Computed values

compound	symmetry	theory	volume [Å³/atom]	experimental value
MgPbF6	R-3, No. 148	r2SCAN meta-GGA	13.7	volume = 13.88 Å³/atom (diffraction)